Simulation summary

Hf-Au-Zn compound HfAu5Zn4 in #123, point defect Ga_{Zn} (site 1 of 2), 1/16 substitution by BEEF-vdW (remark: doubtful: it includes the strain energy of another functional's geometry) -> ΔE_sub 0.2 eV
La8 O3 Pd2 S1 Se2 in #12 by MACE-MPA-0 (machine-learned potential) -> atomic volume 23 Å³/atom
SrScAgTe3 (strontium scandium silver telluride) in #11, point defect Cu_{Ag}, 1/4 substitution by r2SCAN+D3(BJ) -> ΔE_sub 0.2 eV
Pd6Sn2Si (palladium tin silicide) in #189, (10-10) surface plane, 6.0 Å slab by PBEsol -> work function Φ 4.6 eV
Mg-Pd-Ga compound Mg2PdGa3 in #194, (10-10) surface plane, 13.6 Å slab by r2SCAN -> DOS near E_F (about ±0.2 eV) 0.248 states/eV per atom
Pd3Bi in Pmma by r2SCAN -> cell length a 9.476 Å, lattice parameter b 5.801 Å, c-axis lattice parameter 5.027 Å, density 12.70 g/cm^3, avg. NN distance r_NN 2.867 Å, minimum interatomic distance 2.850 Å [experiment: a = 9.393, b = 5.752, c = 4.954 Å (cell quoted from ICSD entry 58839, on the paper's own axes)]
chalcopyrite magnesium germanium phosphide, point defect Nb_{Ge}, 1/8 substitution by r2SCAN -> calculated largest energy gap near the Fermi level 0.647 eV, calculated ε(lowest unoccupied) − ε(highest occupied) 0.453 eV [experiment: undoped MgGeP2 (sphalerite, F-43m): band gap = 2.0 eV]
Fe-Ni compound Fe2Ni5 in #15, (110) surface plane, 8.0 Å slab by LDA (remark: doubtful: it includes the strain energy of another functional's geometry) -> E_surf 3.1 J/m2
Ca-Sc-Au-Al compound CaScAu4Al2 in #166, neutral point defect Sc_{Ca}, supercell of 32 atoms by r2SCAN+SOC -> DOS near E_F (about ±0.4 eV) 0.389 states/eV per atom
Y3Ag2Si4 (yttrium silver silicide) in #12, neutral point defect Si_{i}, 27-atom host supercell, chemical potentials taken from the elemental phases by r2SCAN+SOC (remark: doubtful: it includes the strain energy of another functional's geometry) -> defect formation energy 1.7 eV
Be2ZnTe3 (beryllium zinc telluride) in #9, neutral point defect Be_{Zn}, 36-atom host supercell, chemical potentials taken from the elemental phases by r2SCAN+D4 (remark: doubtful: it includes the strain energy of another functional's geometry) -> defect formation energy 0.2 eV
Sc2Pd2Sn in P4/mbm, (100) surface, 11.2 Å film by HSE06 -> calculated band gap 0.0 eV
Mg-Pt-Ni compound MgPt2Ni in #139, (100) surface plane, 7.8 Å slab by PBEsol -> E_surf 1.9 J/m2
Cu3Au-type PtCu3, point defect Pb_{Cu}, 1/24 substitution by PBEsol -> ΔE_sub 0.6 eV
Mo1 S3 Se1 Ta1 in #1, point defect W_{Mo} (next to 3 S and 3 Se), 1/4 substitution by MACE-MPA-0 (machine-learned potential) (remark: doubtful: it includes the strain energy of another functional's geometry) -> ΔE_sub 0.2 eV
iron tetraboride (FeB4) in #194, (10-10) surface plane, 7.4 Å slab by HSE06 -> magnetic moment 0.2 μ_B/atom
SrPdAuAs2 (strontium palladium gold arsenide) in #129, (100) surface plane, 8.9 Å slab by HSE06 -> work function Φ 4.1 eV
Ba1 Cr1 Nb1 O6 Sr1 in #216 by HSE06 (remark: not the ground state) -> magnetic moment 0.3 μ_B/atom
ordered InSe0.75S0.25, two-dimensional crystal by PBEsol+D3(BJ) (remark: doubtful) -> valence band maximum below the vacuum level 6.0 eV
CdHfN2 (cadmium hafnium nitride) in #156 by HSE06 -> calculated band gap 2.2 eV
BaFeP (barium iron phosphide) in #129 by PBEsol -> DOS near E_F (about ±0.4 eV) 0.836 states/eV per atom
SrMgCu2Si2 (strontium magnesium copper silicide) in #164, point defect Ag_{Mg}, 1/4 substitution by TM -> DOS near E_F (about ±0.4 eV) 0.408 states/eV per atom
Ge1 S3 Sc6 Se2 in #12 by HISS -> DOS near E_F (about ±0.4 eV) 0.343 states/eV per atom
U2Pt2In in P42/mnm, (100) surface, 11.1 Å film by PBEsol (remark: doubtful: the cells may differ in a second way, such as a distortion that only some of them made, so their differences needn't come from the stated change) -> magnetic moment 0.7 μ_B/atom